Computed values

When orthorhombic HfZr₂N₄ (hafnium zirconium nitride) in Pnma is calculated with HSE06, the computed minimum direct band gap is 0.77 eV and the computed SOC-corrected band gap is 0.72 eV.
We ran r²SCANh on ZnInAlO4 in Cmcm and found that its computed minimum direct band gap is 3.34 eV, its computed SOC-corrected band gap is 3.17 eV, its volumetric mass density is 5.63 g/cm³ and its energy above the lowest-energy combination of other phases is 93 meV/atom.
Experiment gives Ca3GaAs3 (Pnma) a density of 4.02 g/cm³ (orthorhombic, calculated from X-ray cell). When orthorhombic Ca₃GaAs₃ (calcium gallium arsenide) in Pnma is calculated with HSE06, the computed minimum direct band gap is 1.02 eV, the computed SOC-corrected band gap is 0.94 eV, the volumetric mass density is 3.98 g/cm³ and the energy above the lowest-energy combination of other phases is -34 meV/atom.
As measured, Cu2ZnSiTe4 (stannite, I-42m) has a band gap of 1.47 eV (300 K, direct). As measured, Cu2ZnSiTe4 (tetragonal, I-42m) has a band gap of 1.47 eV. When tetragonal Cu₂ZnSiTe₄ in I4̄ is calculated with HSE06, the computed minimum direct band gap is 1.44 eV and the computed SOC-corrected band gap is 1.04 eV.
We ran HSE06 on tetragonal AgCuZnSnTe₄ in I4̄ and found that its computed minimum direct band gap is 0.96 eV and its computed SOC-corrected band gap is 0.70 eV.
When tetragonal AgInGeS₄ in I4̄ is calculated with HSE06, the computed minimum direct band gap is 2.13 eV.
When orthorhombic CaGaAlSe₄ (calcium gallium aluminum selenide) in Ama2 is calculated with r²SCAN+rVV10, the computed minimum direct band gap is 2.85 eV.
We ran HSE06 on monoclinic NdBrF₂ in P2₁/m (remark: 4f levels left out) and found that its computed minimum direct band gap is 5.64 eV.
We ran HSE06 on monoclinic NaTaN₂ (sodium tantalum nitride) in P2/c and found that its computed minimum direct band gap is 2.57 eV and its computed SOC-corrected band gap is 2.32 eV.
We ran HSE06 on CaGa2O4 in P21/c and found that its computed minimum direct band gap is 4.88 eV.
As measured, SiO2 (P42/mnm) has an optical gap of 8.75 eV (single crystal, 290 K, optical absorption threshold). When tetragonal SiO₂ in I4̄2d is calculated with HSE06, the computed minimum direct band gap is 7.73 eV.
When orthorhombic Cs₂Pd₃S₄ (cesium palladium sulfide) in Fmmm is calculated with HSE06, the computed minimum direct band gap is 2.53 eV and the computed SOC-corrected band gap is 2.39 eV.